First-principles data

PBE gives AgB4Rh3 (Pmm2, orthorhombic) (+1.5% uniaxial strain along [001], other dimensions held) a N(E) within ~0.2 eV of EF of 0.613 states/eV per atom.
SCAN predicts that Sn3Si5 (P3m1) (on the lattice of Ge3Si5) has a N(E) within ~0.2 eV of EF of 0.095 states/eV per atom.
PBEsol predicts that ordered Zn0.5Cd0.5Se0.5Te0.5 (Pmm2, orthorhombic) (+1% uniaxial strain along [010]) has a lattice parameter along the a axis of 4.269 angstrom, a length of lattice vector b of 4.328 angstrom, a cell parameter along the c axis of 18.14 angstrom, a mass density of 5.714 g/cm^3, an average nearest-neighbor distance ⟨dNN⟩ of 2.587 angstrom and a distance from selenium to the closest atom in its first coordination shell of 2.496 angstrom.
PBEsol+D3(BJ) predicts that trigonal tellurium (P3221, trigonal) has a V/N of 29.9 Å^3/atom. Experimentally, it has a volume of 33.94 Å³/atom (diffraction).
PBEsol gives ZrS (zirconium monosulfide) (P4/nmm, tetragonal) (-2.25% biaxial strain in the (001) plane, other dimensions held) a N(E) within ~0.2 eV of EF of 0.630 states/eV per atom.
CHGNet 0.3.0 (machine-learned potential) gives W (tungsten) a bulk modulus of 264 GPa. When it is measured, the bulk modulus is 308 GPa (bcc).
r²SCAN predicts that AlIn2Sb3 (P3m1, trigonal) has a bulk modulus of 48 GPa.
PBE gives cubic strontium hafnate (Pm-3m, cubic) (-0.8% uniaxial strain along [110]) a mass density of 7.386 g/cm^3, an average nearest-neighbor distance ⟨dNN⟩ of 2.234 angstrom, a distance from oxygen to the closest atom in its first coordination shell of 2.064 angstrom, a d_max from O to its first coordination shell of 2.071 angstrom and an avg. transverse strain εT of 0.215 %. When unstrained SrHfO3 (orthorhombic perovskite, Pnma) is measured, the density is 7.6 g/cm³.
SevenNet-0 (machine-learned potential) predicts that ordered ZnIn1.5Al0.5O4 (R-3m, rhombohedral) (remark: without LO-TO splitting) has a highest-frequency Γ mode without LO–TO splitting of 594 cm⁻¹.
PBEsol gives Al4PAs2Sb (Pmm2) (+1% uniaxial strain along [001]) a lattice parameter along the a axis of 4.054 angstrom, a length of lattice vector b of 4.055 angstrom, a cell parameter along the c axis of 11.59 angstrom, a mass density of 3.578 g/cm^3, an average nearest-neighbor distance ⟨dNN⟩ of 2.468 angstrom and a distance from aluminum to the closest atom in its first coordination shell of 2.414 angstrom.
PBEsol gives ordered HgS0.5Se0.5 (P-4m2, tetragonal) a V/N of 27.1 Å^3/atom.
PBEsol gives ordered Na0.5Li0.5TiO2 (C2/m, monoclinic) (+2% biaxial strain in the (001) plane) a N(E) within ~0.2 eV of EF of 0.459 states/eV per atom, a total energy per atom referenced to zero strain of 6.374 meV atom⁻¹ and an average in-plane stress (tensile positive) of 5.349 GPa.
PBEsol gives GeO4Ti (Cmmm, orthorhombic) a mass density of 5.143 g/cm^3, an average nearest-neighbor distance ⟨dNN⟩ of 1.912 angstrom, a lattice parameter along the a axis of 6.404 angstrom, a length of lattice vector b of 6.429 angstrom, a cell parameter along the c axis of 2.894 angstrom and an average distance from the Ti site to its 6 nearest neighbors of 1.948 angstrom.
PBEsol predicts that BePbSSe (Pmm2, orthorhombic) (on the lattice of BeCdSeS) has an average nearest-neighbor distance ⟨dNN⟩ of 2.227 angstrom and an average distance from the Pb site to its 4 nearest neighbors of 2.702 angstrom.
PBE gives an atomically thin sheet of InS (indium monosulfide) (+1.6% uniaxial strain in its plane, at right angles to a shortest lattice vector, other dimensions held) an effective mass of electrons of 0.23 mₑ.
RPBE predicts that Sn2C3Si3 (P3m1) has a N(E) within ~0.2 eV of EF of 0.213 states/eV per atom.
PBE gives ordered In0.5Al0.5P0.5As0.5 (Pmm2, orthorhombic) (+1.5% biaxial strain in the (001) plane) a lattice parameter along the a axis of 4.167 angstrom, a length of lattice vector b of 4.196 angstrom, a cell parameter along the c axis of 5.751 angstrom, a mass density of 4.091 g/cm^3, an average nearest-neighbor distance ⟨dNN⟩ of 2.489 angstrom and a distance from arsenic to the closest atom in its first coordination shell of 2.498 angstrom.
LDA gives ordered AlP0.25As0.75 (R3m, rhombohedral) (+3% biaxial strain in the (0001) plane) a theoretical energy band gap of 1.27 eV.
SCAN gives Cu2OS (R-3m) a theoretical energy band gap of 0.00 eV.
PBE gives CrHf2N2W (P4mm, tetragonal) a mass density of 13.63 g/cm^3, an average nearest-neighbor distance ⟨dNN⟩ of 2.174 angstrom, a lattice parameter along the a axis of 3.157 angstrom, a cell parameter along the c axis of 7.590 angstrom and an average distance from the Hf site to its 5 nearest neighbors of 2.246 angstrom.
PBEsol gives ordered Si0.5Ge0.5 (R-3m, rhombohedral) (-1% biaxial strain in the (11-20) plane) a softest optical mode frequency at q = 0 (negative if unstable) of 71.26 cm⁻¹.
r²SCAN predicts that FePt (P-6m2) has a N(E) within ~0.2 eV of EF of 0.818 states/eV per atom, a mean Fermi speed of 3.940 10⁵ m/s, a spin polarization near EF of -60.76 % and a maximum local spin moment of 3.052 Bohr magnetons. As measured, FePt (CuAuI type, P4/mmm) has an ordered moment of 2.8 μB (for Fe, 300 K, atomically ordered).
PBE predicts that Ti2YScO6 (P3m1) has a net spin moment of 0.20 Bohr magnetons per atom.
HSE06@PBE gives O4Sn3Zn (P4mm, tetragonal) (at 6 GPa) a theoretical energy band gap of 0.50 eV.